DFT results

Task: estimate the GGA-PBE result for PtNi3SiGe3 (Pm) (-1.6% uniaxial strain along [001]).
Answer: D(E) averaged from about 0.2 eV below to about 0.2 eV above EF 0.316 states/eV per atom, total energy per atom referenced to zero strain 1.535 meV atom⁻¹ and σ (uniaxial, tension positive) -2.101 GPa

Q: What does vdW-DF-cx give for Li₄GeO₄ (Cmcm, no. 63) (remark: doubtful)?
A: The orientationally averaged effective hole mass (harmonic average) is 1.971 m_0.

Task: estimate the PBE+D3(BJ) result for Ga₂TeSe (P6̄m2, no. 187) (at 1 GPa).
Answer: atomic volume 26 Å³/atom

Task: estimate the r²SCAN+rVV10 result for Cd₃SeTe₂ (Imm2, no. 44) (+1.5% biaxial strain in the (010) plane, other dimensions held).
Answer: orientationally averaged effective hole mass (harmonic average) 0.208 m_0, total energy per atom referenced to zero strain 3.907 meV atom⁻¹ and half-trace of the in-plane stress tensor (compression negative) 1.454 GPa

Task: estimate the GGA-PBEsol result for alpha-Ta₂C (P3̄m1, no. 164) (-1.5% biaxial strain in the (0001) plane, other dimensions held) (remark: without LO-TO splitting).
Answer: highest optical phonon frequency at Γ 692 cm-1

Task: estimate the PBE+D3(BJ) result for SnZrS₂Se₂ (Cm, no. 8) (+2.4% biaxial strain in the (100) plane).
Answer: D(E) averaged from about 0.2 eV below to about 0.2 eV above EF 0.197 states/eV per atom, total energy per atom referenced to zero strain 8.527 meV atom⁻¹ and half-trace of the in-plane stress tensor (compression negative) 2.478 GPa

Task: estimate the LDA result for ScAgO₂ (P3m1, no. 156) (remark: doubtful).
Answer: orientationally averaged effective hole mass (harmonic average) 2.639 m_0

Experimentally, CdS (P63mc) has a longitudinal speed of sound of 4.5 km/s (single crystal, 300 K, piezoelectrically active mode). Experimentally, CdS (hexagonal, point group 6mm, P63mc) has a transverse speed of sound of 1800 m/s (single crystal, shear mode). Experimentally, CdS (wurtzite, P63mc) has a Debye temperature of 215 K (calorimetric, low-temperature limit).
Task: estimate the MACE-MPA-0+D3(BJ) (machine-learned potential) result for zinc-blende CdS (F-43m).
Answer: polycrystalline longitudinal sound velocity 3.924 km/s, vt (polycrystal) 1.600 km/s and ΘD (elastic) 183.6 K

Task: estimate the GGA-PBE result for a sheet of PbBr2.
Answer: conduction-band effective mass 0.35 m_0

Q: What does GGA-PBE give for AlFe₂BiO₆ (R3, no. 146) (remark: without LO-TO splitting)?
A: The highest optical phonon frequency at Γ is 596 cm-1.

Q: What does LDA give for AlGaPSb (R3m, no. 160)?
A: The theoretical direct band gap is 0.173 eV.

Task: estimate the GGA-PBEsol result for AlGa₂P₃ (I4̄m2, no. 119) (-0.5% uniaxial strain along [100]).
Answer: theoretical direct band gap 1.659 eV

Task: estimate the GGA-PBE result for In₂Ag₉Au (Cmmm, no. 65) (at 12 GPa).
Answer: D(E) averaged from about 0.4 eV below to about 0.4 eV above EF 0.282 states/eV per atom

Q: What does SCAN give for HfTiO4 (P21) (remark: doubtful)?
A: The orientationally averaged effective hole mass (harmonic average) is 3.279 m_0.

Q: What does PET-OMat-S (machine-learned potential) give for LaNbC2 (R-3m)?
A: The lowest zone-center optical phonon frequency (negative if imaginary) is 113.0 cm-1.

Measurements on unstrained BPS4 (alloy, Ibam) find a band gap of 3.3 eV (UV-vis-NIR spectroscopy).
Task: estimate the HSE06@PBE result for BPS₄ (I222, no. 23) (+3.6% biaxial strain in the (001) plane).
Answer: theoretical direct band gap 3.251 eV